BaGaBO3F2 (P-62c, No. 190), lattice parameters set to BaAlBO3F2 values by DFT (PBEsol) → G_VRH 44.22 GPa, Young's modulus (Voigt–Reuss–Hill average) 113.3 GPa, second-order elastic constant C11 173.5 GPa, second-order elastic constant C12 83.98 GPa, second-order elastic constant C13 47.59 GPa
reidite (zirconium orthosilicate) (I4_1/a, No. 88) by rigid-ion Morse (force field) → cell volume per atom 10 Å³ per atom; vs experimental value: volume 10.09 Å³/atom (diffraction)
sodium vanadium nickel oxide (NaV3Ni2O8) (Cm, No. 8) by PBE+U → cell volume per atom 11 Å³ per atom
TaTiSi2 (R-3m), -3% biaxial strain in the (0001) plane, other dimensions held by DFT (PBE) → DOS within ~0.2 eV of E_F 0.544 states/eV per atom, mean magnitude of the group velocity on the Fermi surface 4.289 10⁵ m/s